Calculated properties

PBE+D3(BJ) run on PbSnO2 (space group I-4m2, no. 119) finished: density = 7.869 g/cm³, mean distance to the nearest neighbour = 2.240 Å, lattice constant a = 7.849 Å, lattice constant c = 9.807 Å
PET-OMat-S (machine-learned potential) run on Pb4SnS4Te (space group R3m) finished: volume = 28.2 Å³/atom
HSE06@PBE run on ordered Ge0.5Si0.5O2 (space group Cmmm, no. 65), on the lattice of HfSiO4 finished: calculated band gap = 2.46 eV
GGA-PBEsol run on alpha-Sn (space group Fd-3m) finished: bulk modulus = 42 GPa; vs measured: bulk modulus 43 GPa (diamond cubic (alpha))
DFT-LDA run on orthorhombic GeS, -1.5% biaxial strain in the (100) plane, other dimensions held finished: mean electron mass = 0.23 m_e
PET-OMat-S (machine-learned potential) run on PbSi4C5 (space group R3m, no. 160) finished: volume = 11.9 Å³/atom
PET-MAD-S 1.6 (machine-learned potential) run on ordered InAs0.5Sb0.5 (space group P3m1, no. 156) finished: energy of formation = -0.28 eV/atom
GGA-PBE run on Ti6Ni7Ga16 (space group Fm-3m), at 1.5 GPa finished: density of states within about 0.4 eV of the Fermi level = 0.429 states/eV per atom
GGA-PBEsol run on In2GaAlO6 (space group R3, no. 146), at 6 GPa finished: hole mass (harmonic mean over directions) = 1.918 m_e
DFT-LDA run on MoP (space group P-6m2, no. 187) finished: calculated band gap = 0.00 eV; vs measured: band gap 0 eV (a metal, no gap)
PBE+D3(BJ) run on Rb6BiAs (space group P4/mmm, no. 123), at 3 GPa (remark: doubtful) finished: hole mass (harmonic mean over directions) = 0.835 m_e
MACE-MPA-0 (machine-learned potential) run on GaAl5N3P3 (space group P3m1) finished: lowest optical phonon at the zone centre (negative if imaginary) = 65.62 cm⁻¹
MACE-MPA-0 (machine-learned potential) run on CrSn2 (space group Fddd) (remark: not the ground state) finished: energy of formation = 0.14 eV/atom
GGA-PBE run on Hf4CN3 (space group Cmmm, no. 65), +0.5% biaxial strain in the (001) plane finished: longest distance from C to its first shell of neighbours = 2.273 Å, strain normal to the (001) plane = -0.300 %
GGA-PBEsol run on CdHg4ZnSe6 (space group Cm, no. 8) (remark: doubtful) finished: shear modulus (Hill average) = 14.91 GPa, Young's modulus (Hill average) = 40.92 GPa, Poisson's ratio (Hill average) = 0.372, longitudinal speed of sound in a polycrystal = 3.164 km/s, transverse speed of sound in a polycrystal = 1.428 km/s, elastic Debye temperature = 158.8 K
GGA-PBEsol run on Ge6SSe2Te3 (space group C2/m, no. 12) finished: energy of formation = -0.15 eV/atom